An atomically thin sheet of TlGaS2 (thallium gallium sulfide) was studied in LDA (remark: without LO-TO splitting), where its top zone-centre optical mode equals 325 cm-1.

Within SevenNet-l3i5 (machine-learned potential), Si (silicon) (remark: without LO-TO splitting) is found to have a top zone-centre optical mode of 428 cm-1. As measured, it has a highest zone-centre phonon of 520 cm⁻¹ (diamond cubic, single crystal, micro-Raman).

Within PET-MAD-S 1.6 (machine-learned potential), TiGe3Si2N8 [Pm] (remark: without LO-TO splitting) is found to have a top zone-centre optical mode of 981 cm-1.

ZrVCN [P4/mmm] was studied in PBEsol (remark: doubtful; without LO-TO splitting), where its top zone-centre optical mode equals 676 cm-1.

Al2NP [R3m] was studied in PBE+D3(BJ) (remark: without LO-TO splitting), where its top zone-centre optical mode equals 649 cm-1.

Within GFN1-xTB (tight binding), CSi3 [P-4m2] (remark: without LO-TO splitting) is found to have a top zone-centre optical mode of 525 cm-1.

Al3AsBi2 [P3m1] was studied in PET-OMat-S (machine-learned potential) (remark: without LO-TO splitting), where its top zone-centre optical mode equals 333 cm-1.

Within r2SCAN, an atomically thin sheet of TaMoSe4 (uniaxial strain of +3% in the sheet plane, transverse to the shortest primitive vector) (remark: without LO-TO splitting) is found to have a top zone-centre optical mode of 301 cm-1.

Cu4In7Sn [P-43m] was studied in MACE-MPA-0 (machine-learned potential) (remark: without LO-TO splitting), where its top zone-centre optical mode equals 139 cm-1.

Within PET-OMAD-S (machine-learned potential), t-hafnium dioxide ([100]–[001] shear strain: +1.5%) (remark: without LO-TO splitting) is found to have a top zone-centre optical mode of 655 cm-1. As measured, unstrained HfO2 (monoclinic, P21/c) has a highest zone-centre phonon of 774 cm⁻¹ (highest Raman-active mode, Raman spectroscopy).

Al2PSb [R3m] (+1% (0001) biaxial strain) was studied in PBEsol (remark: without LO-TO splitting), where its top zone-centre optical mode equals 411 cm-1.

Al3AsP2 [P3m1] was studied in PBEsol (remark: without LO-TO splitting), where its top zone-centre optical mode equals 434 cm-1.